How well do first-principles methods describe UGa3 (Pm-3m)?

Bulk modulus: calculated: r2SCAN 92.5 GPa | experiment: 99 GPa (AuCu3 type)
Volume: calculated: HISS 19.42 Å³/atom; MACE-MPA-0 (machine-learned potential) 19.7 Å³/atom; PBEsol 18.51 Å³/atom; HSE06 19.41 Å³/atom; r2SCAN 19.27 Å³/atom; LDA 17.96 Å³/atom | experiment: 19.16 Å³/atom (diffraction)
Density: calculated: PBEsol 10.03 g/cm³; r2SCAN 9.63 g/cm³ | experiment: 9.686 g/cm³ (Cu3Au type, X-ray density)
Formation energy: calculated: PBEsol -0.217 eV/atom; r2SCAN -0.397 eV/atom; LDA -0.17 eV/atom; HSE06 -0.575 eV/atom; MACE-MPA-0 (machine-learned potential) -0.243 eV/atom | experiment: -102 kJ/mol, or -0.265 eV/atom (formation enthalpy, Cu3Au type, 298 K, dynamic differential calorimetry); -153 kJ/mol, or -0.397 eV/atom (formation enthalpy, 298.15 K, liquid gallium solution calorimetry)
Lattice constant a: calculated: PBEsol 4.198 Å | experiment: 4.249 Å (Cu3Au type); 4.248 Å (Cu3Au type); 4.247 Å (Cu3Au type)
Debye temperature: calculated: r2SCAN 317 K | experiment: 288 K (Cu3Au type, calorimetric, at 0 K, compacted powder)